First-principles data

VYBa<sub>2</sub>O<sub>6</sub> (space group Cmc2<sub>1</sub>, #36) | r2SCAN meta-GGA | cell volume per atom: 17.4 Å³/atom
europium osmium phosphide (EuOs2P2) (space group I4/mmm) | r2SCAN meta-GGA | cell volume per atom: 17.6 Å³/atom
platinum difluoride (space group Immm, #71) | r2SCAN+rVV10 | cell volume per atom: 12.5 Å³/atom
AgCsTe (space group I4/mmm, #139) | r2SCAN meta-GGA | cell volume per atom: 53.3 Å³/atom
ZrY<sub>2</sub>O<sub>5</sub> (space group C2/c, #15) | r2SCAN meta-GGA | cell volume per atom: 13.7 Å³/atom
Mn<sub>2</sub>CrLi<sub>4</sub>P<sub>3</sub> (space group P2<sub>1</sub>/m, #11) | r2SCAN meta-GGA | cell volume per atom: 15.1 Å³/atom
CrGe2O6 (space group Cmmm) | r2SCAN+U | cell volume per atom: 9.4 Å³/atom
Li<sub>3</sub>Si (space group C2/m, #12) | DFT (PBE) | cell volume per atom: 16.4 Å³/atom
W<sub>2</sub>Ta<sub>3</sub>C<sub>4</sub> (space group P-3m1, #164) | r2SCAN meta-GGA | cell volume per atom: 11.6 Å³/atom
Ca<sub>2</sub>LiKF<sub>6</sub> (space group Pmc2<sub>1</sub>, #26) | r2SCAN meta-GGA | cell volume per atom: 16.7 Å³/atom
CuScS2 (space group P1), no spin | r2SCAN meta-GGA | cell volume per atom: 18.3 Å³/atom [observed: CuScS2 (P3m1): volume = 18.40 Å³/atom (diffraction)]
Co5Pd4H (space group I4/mmm) | r2SCAN meta-GGA | cell volume per atom: 11.9 Å³/atom